According to LDA, CeCu9Mg2 [P6_3/mmc, hexagonal] (-2% biaxial strain in the (11-20) plane) has a V/N of 13.3 Å³ per atom.
In the lab, Ag3Sn (Pmmn) at ambient pressure shows a volume of 18.49 Å³/atom (diffraction). According to WC, Ag3Sn [P-6m2, hexagonal] (at 2.5 GPa) has a V/N of 18.2 Å³ per atom.
At the PBE level, LuO7ScSi2 [C2, monoclinic] (-2.25% uniaxial strain along [100]) shows an a-axis lattice constant of 6.513 Å, a lattice constant b of 8.776 Å, a cell length c of 4.778 Å, a crystallographic density Dx of 4.831 g cm⁻³, a mean NN distance of 1.732 Å and a shortest bond length from Lu to its first coordination sphere of 2.171 Å.
According to SevenNet-0 (machine-learned potential), ZrTaGe2Si2 [C2] has a bulk modulus B0 of 142 GPa.
According to optB88-vdW, divanadium hydride (V2H) [C2/m, monoclinic] has a V/N of 9.6 Å³ per atom.
At the PET-OMat-S (machine-learned potential) level, BGe2V [R3m, rhombohedral] shows a second-order elastic constant C11 of 157.7 GPa, a second-order elastic constant C12 of 78.69 GPa, a second-order elastic constant C13 of 53.88 GPa, a second-order elastic constant C33 of 135.8 GPa and a second-order elastic constant C44 of -77.63 GPa.
According to PBE, Mo2Si6Ti [C222, orthorhombic] (+4.5% shear strain between [010] and [001]) has a mean density of states in a window of roughly ±0.2 eV centred on EF of 0.392 states/eV per atom.
At the optB88-vdW level, AlCaHSi [P3m1, trigonal] shows an E_form of -0.49 eV atom⁻¹.
At the PBEsol level, AlC3Hf5Si [R3m, rhombohedral] (-1% biaxial strain in the (0001) plane) shows a V/N of 14.9 Å³ per atom.
Measurements on unstrained GaSe (hexagonal, P63/mmc) find an electron mass of 1.6 m_e (along c). According to SCAN, β-gallium monoselenide [P6_3/mmc, hexagonal] (+3.38% shear strain between [1-100] and [0001]) (remark: doubtful) has an electron band mass of 0.13 m0.
According to PBE, F4MnNa [P2_1/c, monoclinic] (+1% biaxial strain in the (001) plane) has a d_max from Mn to its first coordination shell of 1.893 Å and a strain along the (001) plane normal of -0.775 %.
At the LDA level, Ti4Co7Ge3Si3 [R3m] (-2% biaxial strain in the (0001) plane) (remark: doubtful: the average over energy may be far from the value at the Fermi level itself, and can even change the other way) shows a mean density of states in a window of roughly ±0.4 eV centred on EF of 0.729 states/eV per atom.